Computed values

Formula & Symmetry & Case & Method & Remark & Result & experimental value \\
\hline
In3GaPAs2Sb & Pm & - & GGA-PBEsol & - & formation enthalpy -0.2 eV atom⁻¹ & - \\
RuIrO4 & Cmmm & - & r²SCAN & - & lattice constant a 6.346 Å; b 6.362 Å; length of lattice vector c 3.148 Å & - \\
ordered TiSe0.5S0.5 & Imm2 & lead at the titanium position (Pb_Ti), substituted fraction x = 1/16 & r²SCAN & - & N(E) within ~0.4 eV of EF 0.427 states/eV per atom & - \\
Y2CO & R-3m & N substituting for O, 1 in 7 & LDA & - & N(E) within ~0.4 eV of EF 0.246 states/eV per atom & - \\
Cs2AgInCl6 double perovskite & Fm-3m & germanium at the indium position (Ge_In), substituted fraction x = 1/4 & mBJ & - & highest spin magnetic moment among all atomic sites 0.288 μB & - \\
trigonal LiNbO3 & - & - & PET-OMat-S (machine-learned potential) & - & V/N 11 A^3/atom & volume 10.62 Å³/atom (293 K, diffraction) \\
In3PAs2 & Imm2 & - & GFN1-xTB (tight binding) & - & V/N 28 A^3/atom & - \\
ordered Ge0.4Si0.6 & R-3m & neutral interstitial fluorine (F_i), 30-site supercell & rSCAN & - & calculated E_gap (HOMO-LUMO) 0.000 eV & - \\
Sr2Ca2Sb2O & Imm2 & neutral oxygen-site vacancy (V_O), 35-site supercell & GGA-PBEsol & - & mean outward relaxation of the nearest neighbours around the defect 0.100 Å; maximum atomic displacement in the host lattice 0.211 Å & - \\
(100)-oriented orthorhombic RuB2 surface & - & d_slab = 5.7 Å & r²SCAN & - & surface formation energy 2.7 J/m^2 & - \\
Al6SbAs4P & Cm & - & SevenNet-0 (machine-learned potential) & - & transverse wave speed cT in a polycrystalline solid 2.900 km s⁻¹; Debye temperature from elastic wave velocities 334.8 K & - \\
BN & - & two-dimensional crystal & GGA-PBE & - & lattice constant a 2.512 Å; mean nearest-neighbour distance 1.451 Å; out-of-plane distance between the outermost atoms 0.000 Å; mean B–neighbor distance (3 nearest neighbors) 1.451 Å & - \\
TiMn2B6 & R-3m & - & revPBE & doubtful: it includes the strain energy of another functional's geometry & mixing energy relative to MnB2 and TiB2 in the P6/mmm structure 43.63 meV/atom & - \\
MgCdZn2Si2O8 & C2/m & - & HSE & - & calculated band gap Eg 4.1 eV & - \\
MgSn2GeO4 & - & two-dimensional crystal & r²SCAN & doubtful & ionization energy 5.6 eV & - \\
(110)-oriented zinc-blende Si0.5Ge0.5 surface & - & H-passivated thin film, t = 9.8 Å & HSE06@PBE & - & ionization energy 4.8 eV & - \\